Calculated properties

With DFT-PBE, we obtain for t-barium tetrafluorostannate a V/N of 19.2 Å³ per atom. Calculations on NiTiS₂ (P3̄m1, trigonal) with DFT (r2SCAN) yield a magnetic moment per atom of 0.04 Bohr magnetons per atom. Calculations on MgCr2VO6 (R3) with DFT-PBE yield an E_form of -2.20 eV per atom. With PBEsol against the same mixture, we obtain for Sc₃Pt₃AlSi₂ (P6̄2m, hexagonal) (compare: mixture) an E(compound) − E(competing-phase mixture) in PBEsol of 10 meV atom⁻¹. Calculations on BaNiTiSeS₂ (Cmcm, orthorhombic) (spin-paired calculation) with DFT (r2SCAN) yield a calculated density of 5.19 g/cm^3, a cohesive energy of 4.80 eV per atom and a D(E_F) of 0.324 per eV per atom. With DFT (r2SCAN), we obtain for MgBeI₄ (I4₁/a, tetragonal) a theoretical direct band gap of 4.09 eV. With r²SCAN+rVV10, we obtain for NaAcTc₂O₆ (Cmcm, orthorhombic) a V/N of 12.3 Å³ per atom. Calculations on RbNaPa₂Se₆ (P3̄1m, trigonal) with r²SCAN+rVV10 yield a magnetic moment per atom of 0.00 Bohr magnetons per atom. With r²SCAN+rVV10, we obtain for CsAu₂P (P4/nmm, tetragonal) an E_form of -0.43 eV per atom. Calculations on Rb₂Eu₂OTe₂ (I4/mmm, tetragonal) with r²SCAN+rVV10 yield an E_form of -1.93 eV per atom. With DFT (r2SCAN), we obtain for Cu₂ZnTiS₄ (I4̄, tetragonal) a calculated density of 4.06 g/cm^3, an energy above the convex hull of competing phases of 36 meV atom⁻¹ and a cohesive energy of 4.12 eV per atom. With r²SCAN+rVV10, we obtain for SrBr2·H2O (Pnma) a magnetic moment per atom of 0.00 Bohr magnetons per atom. With DFT (r2SCAN), we obtain for Ca4Rh3Ir3Al2 (P-6m2) a magnetic moment per atom of 0.00 Bohr magnetons per atom. Calculations on Th₂ZnAl₃ (P6/mmm, hexagonal) with DFT (r2SCAN) yield an E_form of -0.47 eV per atom. Calculations on BaSrO₂ (I4₁/amd, tetragonal) with HSEsol yield a V/N of 18.6 Å³ per atom. Calculations on TlInS₂ (thallium indium disulfide) (I4̄m2, tetragonal) with DFT (r2SCAN) yield a V/N of 26.4 Å³ per atom. In the lab, TlInS2 (P63/mmc) shows a volume of 23.43 Å³/atom (diffraction).